Simulation summary

| Compound | Space group | System | expt. | Functional | Remark | E_vac − E_VBM [eV] |
|---|---|---|---|---|---|---|
| orthorhombic Sb4S3Se3 | Pmc2_1 | sheet, 1 layer | - | rev-vdW-DF2 | doubtful | 5.7 |
| Ga2AlAsSb2 | Imm2 | (010) surface, 4.3 Å film | - | DFT (PBE) | - | 4.9 |
| NaAg4Br5 | C2/m | (100) surface, 6.0 Å film | - | DFT-LDA | - | 6.0 |
| HInO2 | Pmn21 | (110) surface, 13.6 Å film | - | r2SCAN meta-GGA | - | 6.8 |
| monoclinic W2MoS5Se | Cm | sheet, 2 layers | - | DFT-LDA | doubtful | 5.7 |
| ZnBi | Pbca | (001) surface, 8.3 Å film | - | DFT-LDA | - | 4.3 |
| trigonal YNaOS (11-20) surface | P3m1 | 8.5 Å film | - | HSE06@PBE | - | 5.7 |
| trigonal MgCdS2 (11-20) surface | P3m1 | 4.0 Å film | - | DFT-LDA | - | 6.6 |
| Al3PAsSb | Cm | (010) surface, 8.2 Å film | - | r2SCAN meta-GGA | - | 5.6 |
| zinc-blende CdS | F-43m | (110) surface, 16.8 Å film | CdS (phase not stated): ionisation energy = 6.7 eV (single crystal, (110) face, 1x1 surface) | DFT-LDA | - | 6.1 |
| rhombohedral SnSiGe2 (11-20) surface | R3m | 6.2 Å film, hydrogen-capped | - | DFT (PBEsol) | - | 4.7 |
| LiF | Fm-3m | (001) surface, 16.0 Å film | LiF (Fm-3m): ionisation energy = 12 eV (photoemission threshold, Eg + Ea) | DFT (PBE) | - | 7.5 |
| Sn3SiS8 | - | neutral missing S atom (VS) (site 3 of 3) in a sheet, 24-atom cell | - | DFT (PBEsol) | doubtful | 5.8 |
| litharge (PbO) | - | sheet, 1 layer | - | DFT (PBEsol) | - | 4.5 |
| Si | Ia-3 | (110) surface, 9.3 Å film, hydrogen-capped | - | r2SCAN meta-GGA | - | 4.7 |
| orthorhombic GeSiO4 (100) surface | Pmn2_1 | 5.6 Å film | - | PBE0@PBE | - | 9.8 |
| alpha-quartz SiO2 (0001) surface | P3_121 | 10.9 Å film | SiO2 (amorphous): ionisation energy = 9.4 eV | DFT (PBEsol) | - | 8.4 |
| monoclinic InTe (010) surface | C2/m | 8.9 Å film | - | HSEsol | - | 5.4 |
| theta-Al2O3 (001) surface | - | 5.5 Å film | - | DFT (PBEsol) | - | 6.6 |
| TiCrO4 | Pmn21 | (100) surface, 8.7 Å film | - | DFT (PBEsol) | - | 5.3 |
| rhombohedral InGaMgO4 (11-20) surface | R3m | 5.0 Å film | - | DFT (PBEsol) | - | 5.8 |
| rutile TiO2 | P42/mnm | (001) surface, 4.4 Å film | ionisation energy = 7.36 eV (single crystal, (001) face, photoelectron spectroscopy) | revPBE | - | 5.2 |
| trigonal InAlAsP (11-20) surface | P3m1 | 4.1 Å film | - | DFT (PBE) | - | 5.6 |
| Bi3SbSeSTe4 | - | sheet | - | revPBE | doubtful | 5.1 |
| AgCl | - | (001) film, about 11 Å thick, with K for the outermost Ag | - | vdW-DF-cx | - | 3.1 |
| hexagonal GaVC2 (11-20) surface | P6_3mc | 8.2 Å film | - | WC | - | 4.3 |
| c-BP (110) surface | - | 11.3 Å film | - | WC | - | 5.5 |
| rhombohedral In2NAs (11-20) surface | R3m | 3.9 Å film | - | DFT (PBEsol) | - | 5.3 |
| In2TeSe | - | sheet | - | HSEsol | doubtful | 6.0 |
| monoclinic NaBiO2 (001) surface | C2/c | 9.6 Å film | - | PBE+D3 | - | 4.5 |
| trigonal PtS2 | P-3m1 | sheet, 4 layers | - | DFT-LDA | - | 5.5 |
| monoclinic SnPtS4 | P2/m | sheet, 2 layers | - | DFT-LDA | - | 6.3 |